Computed values

CsK2Au3Sb2 [R-3m], interstitial O by the study of a defect (r2SCAN+rVV10, against HSE06's band edges) → mid-gap defect formation energy in the most favourable chemical-potential limit 0.90 eV, formation energy of the interstitial with the Fermi level at midgap, referenced to the pure element -1.79 eV
Ti3Ni4Si4 [No. 71], (1 2 1)-oriented surface, NSP calculation by r²SCAN → specific surface energy 2.0 J/m²
YInTe2 [No. 166], start: HSE06 by G₀W₀@HSE06 → minimum direct energy gap E_g from HSE06-based G₀W₀ 1.61 eV, minimum direct gap minus fundamental gap (G0W0 on HSE06) 1.04 eV
TcIn32As7P24 [No. 1], (1 0 1)-oriented surface by r2SCAN+rVV10 → specific surface energy 0.8 J/m²
MnFeAl2 [Pmmm], (110) surface by r²SCAN → work function Φ 4.4 eV
VS2Cl2 [No. 2], (1 0 -1)-oriented surface by r2SCAN+D4 → specific surface energy 0.2 J/m²
Fe53Bi [R32] by r²SCAN → maximum on-site magnetic moment 2.94 Bohr magnetons, saturation magnetization 2.54 T, abs(P(E_F)) 56 %, energy by which FM order is favored over the best competing order 42 meV per magnetic atom
UNi2Ge2 [I4/mmm], (103) surface by r²SCAN → work function Φ 4.1 eV
Cd3ZnTe4 [I-42m] by HSE → calculated band gap E_g 1.7 eV
Mn2FeB2 [No. 65] by r²SCAN → maximum on-site magnetic moment 2.57 Bohr magnetons, saturation magnetization 1.72 T, abs(P(E_F)) 5 %, energy by which FM order is favored over the best competing order 31 meV per magnetic atom
Pr12Ni6In [No. 204] by r²SCAN → bulk elastic modulus 48 GPa
MgZrBi [No. 129] by r²SCAN → equilibrium crystal shape (ECS) elongation 1, flatness of the equilibrium crystal shape 2.076, proportion of the equilibrium particle surface occupied by the dominant facet type 49 %, area-averaged γ of the equilibrium crystal shape (ECS) 0.78 J/m², energy of formation of a 5 nm nanocrystal -0.270 eV per atom, sphericity of the Wulff shape 0.83
Tl3(CO3)F [P63/m] by HSE → calculated smallest direct band-gap energy E_g,dir 3.90 eV
rhombohedral Bi2Se3 [R-3m] by the study of doping limits (r2SCAN+rVV10, against HSE06's band edges) → n-type doping limit (E_CBM − E_F) -0.31 eV, lowest Fermi level attainable by p-type doping, referenced to the VBM -0.11 eV
SrLaGa3O7 [No. 35], (1 1 1)-oriented surface by r²SCAN → specific surface energy 1.2 J/m²
Ca3Hf2O7 [No. 68] by r2SCAN+rVV10 → mass per unit volume 6.11 g/cc, energy relative to the most stable decomposition products 82 meV atom⁻¹, E_coh 6.89 eV per atom
NiSbO4 [No. 109] by r²SCAN → maximum on-site magnetic moment 1.01 Bohr magnetons, saturation magnetization 0.19 T, abs(P(E_F)) 100 %, energy by which FM order is favored over the best competing order 48 meV per magnetic atom
YNi2Ga5 [No. 71] by r²SCAN → bulk elastic modulus 108 GPa
W2CoB2 [No. 71], (0 1 1)-oriented surface, NSP calculation by r²SCAN → work function Φ 4.5 eV
aluminum monosulfide [No. 166] by r2SCAN+rVV10 (remark: no self-trapped carrier was found) → energy gain on self-trapping of an excess electron 0.00 eV
corundum-type Mg4Ta2O9 [No. 165] by a hybrid's calculation of manganese's light (HSE06 ΔSCF on r2SCAN+U's structure, scaled to measurement) → luminescence energy of divalent manganese 1.645 eV
Hf2Ni3Al5 [Fm-3m], (100) surface, no spin by r²SCAN → work function Φ 3.7 eV
SrPH [R3m] by HSE → calculated smallest direct band-gap energy E_g,dir 2.54 eV, calculated band gap in the presence of spin-orbit coupling 1.51 eV, mass per unit volume 3.17 g/cc, energy relative to the most stable decomposition products -55 meV atom⁻¹
Cs2PdAs2 [Cmcm] by r2SCANh → volume 34 Å³ per atom